Computed values

PBEsol+DMFT predicts that WRh [Amm2] (on the lattice of CrRh) has a maximum long-time d-shell magnetic moment in the paramagnetic phase of 0.040 μB, a largest instantaneous d-electron local moment of 1.260 μB and a mass enhancement m*/m of 1.031.

PET-OMat-S (machine-learned potential) gives NiLaSb [P6<sub>3</sub>/mmc, no. 194] (+1.2% biaxial strain in the (10-10) plane) a total energy per atom referenced to zero strain of 2.432 meV/atom and an average of the two in-plane principal stresses (tension taken as positive) of 1.273 GPa.

PBEsol+DMFT gives hexagonal Mn<sub>5</sub>Ge<sub>3</sub> [P6<sub>3</sub>/mcm, no. 193] (+1.2% biaxial strain in the (0001) plane) a maximum long-time d-shell magnetic moment in the paramagnetic phase of 2.932 μB and a largest instantaneous d-electron local moment of 3.238 μB.

r²SCAN+D3(BJ) gives C<sub>22</sub>H<sub>19</sub>NOSe [P1, no. 1] (at 2 GPa) (remark: without LO-TO splitting) a top zone-centre optical mode of 3228 cm⁻¹.

MACE-MPA-0 (machine-learned potential) gives NiFe<sub>3</sub> [P6<sub>3</sub>/mmc, no. 194] (at 8 GPa) an average volume per atom of 10.8 A^3/atom.

r²SCAN+D3(BJ) gives NbTeSe [P-3m1, no. 164] an elastic tensor component C<sub>33</sub> of 41.40 GPa, an elastic tensor component C<sub>44</sub> of 14.85 GPa and a VRH Poisson's ratio of 0.232.

PBEsol+SOC predicts that Nd₂AlNO₃ [I4mm, tetragonal] has a largest single-site spin moment (m<sub>max</sub>) of 2.823 μB and a largest single-atom μ<sub>orb</sub> (magnitude) of 1.993 μB.

PET-OMat-S (machine-learned potential) predicts that Al<sub>3</sub>Au<sub>2</sub>IrHf<sub>3</sub> [P-62m, no. 189] has an average volume per atom of 18.0 A^3/atom.

HSE06+D3 gives C<sub>24</sub>H<sub>18</sub>N<sub>6</sub> [P-1, no. 2] (-1.2% biaxial strain in the (010) plane) an average volume per atom of 9.8 A^3/atom. Experimentally, unstrained C24H18N6 (P-1) has a volume of 10.20 Å³/atom (298 K, diffraction).

DD-r²SCANH gives Cu<sub>2</sub>O [Pn-3m, no. 224] (+4.5% shear strain between [110] and [001]) a theoretical E<sub>g</sub>^dir of 1.750 eV. In the lab, unstrained Cu2O (cuprite, Pn-3m) shows a band gap of 2.17 eV.

BEEF-vdW predicts that Sc4CSeS2 [Imma] (Imma order with 62% unlike pairs) has a near-Fermi-level density of states (DOS, window half-width ≈ 0.4 eV) of 0.357 states/eV per atom.

r²SCAN predicts that anatase (TiO<sub>2</sub>) (-3% biaxial strain in the (001) plane) has a theoretical E<sub>g</sub>^dir of 3.080 eV. Experiment gives unstrained TiO2 (anatase, I41/amd) a smallest direct gap of 3.98 eV (experiment quoted from earlier work).

MACE-MPA-0 (machine-learned potential) predicts that Pt<sub>3</sub>Fe<sub>3</sub>Mn<sub>2</sub> [R3m, no. 160] (at 12 GPa) has an average volume per atom of 12.8 A^3/atom.

SCAN gives Ba2CuO3 [Immm] (+3.6% biaxial strain in the (001) plane) a theoretical energy gap of 0.00 eV.

HSE06 gives InTi<sub>4</sub>N<sub>2</sub>S [P-6m2, no. 187] an incompressibility of 160 GPa.

LDA+U predicts that TiZrSr<sub>2</sub>O<sub>6</sub> [Fm-3m, no. 225] has an average volume per atom of 12.7 A^3/atom.

GLLB-SC predicts that HgZn<sub>2</sub>S<sub>2</sub>Te [I-4m2, no. 119] has a CBM effective mass of 0.10 mₑ.

PET-OMAD-S (machine-learned potential) gives InZnPd<sub>4</sub>Sc<sub>2</sub> [C2/m, no. 12] (C2/m order) an average volume per atom of 16.2 A^3/atom.

LDA gives IrMnCaGe<sub>2</sub> [I-4m2, no. 119] a near-Fermi-level density of states (DOS, window half-width ≈ 0.2 eV) of 0.452 states/eV per atom, an electron spin polarization in an energy window around E<sub>F</sub> of -27.53 %, a modulus of rigidity (Hill average) of 59.87 GPa, a Hill-averaged Young's modulus of 154.9 GPa, an elastic tensor component C<sub>11</sub> of 197.5 GPa and an elastic tensor component C<sub>12</sub> of 82.05 GPa.

HSEsol predicts that AuAgCo<sub>4</sub>Y<sub>6</sub> [I4/mmm, no. 139] has a theoretical energy gap of 0.00 eV.

PBEsol predicts that Mn<sub>5</sub>B<sub>3</sub> [I4/mcm, no. 140] has a v<sub>t</sub> (polycrystal) of 4.881 km s⁻¹ and a Debye temperature from elastic wave velocities of 786.1 K.

r²SCAN gives Pd<sub>2</sub>Co<sub>3</sub>Ni<sub>2</sub> [C2/m, no. 12] a near-Fermi-level density of states (DOS, window half-width ≈ 0.2 eV) of 0.801 states/eV per atom, an electron spin polarization in an energy window around E<sub>F</sub> of -69.98 % and a largest single-site spin moment (m<sub>max</sub>) of 2.036 μB.

HSE06 gives MgGaF5 [C2/c] an average volume per atom of 12.0 A^3/atom.

r²SCAN predicts that Ba2Pd2SeS3 [P-1] has a ρ of 5.174 g/cc, an average distance from each atom to its closest neighbor of 2.578 angstrom, a lattice parameter along the a axis of 6.903 angstrom, a b of 8.520 angstrom and a cell parameter along the c axis of 8.535 angstrom.

rVV10 gives C<sub>6</sub>H<sub>3</sub>F<sub>3</sub> [C2/c, no. 15] (at 6 GPa) a theoretical energy gap of 3.98 eV.

r²SCAN predicts that Sn<sub>8</sub>AuCu [C222, no. 21] has a longest Au–X distance (X = first-shell neighbor) of 2.895 angstrom.

r²SCAN gives Ni3In [Pm-3m] (+3.6% shear strain between [110] and [001]) a net magnetic moment μ of 0.23 μB per atom.

WC gives Cd<sub>3</sub>MgSeTe<sub>3</sub> [Amm2, no. 38] a directionally averaged hole effective mass (harmonic mean) of 0.216 mₑ.

PET-OMat-S (machine-learned potential) gives Co<sub>3</sub>Ru<sub>4</sub>Mo [Cmm2, no. 35] an incompressibility of 241 GPa.

r²SCAN gives Pd<sub>2</sub>Co<sub>3</sub> [R-3m, no. 166] (no spin) a theoretical energy gap of 0.00 eV.

r²SCAN gives Au<sub>2</sub>PbBaAs<sub>2</sub> [P-3m1, no. 164] a formation energy from the elements of -0.60 eV per atom.

LAK gives Sr3Al2O6 [I4/mmm] (-1.2% biaxial strain in the (100) plane) a theoretical E<sub>g</sub>^dir of 3.002 eV. Measurements on unstrained Sr3Al2O6 (Pa-3) find a band gap of 6.3 eV.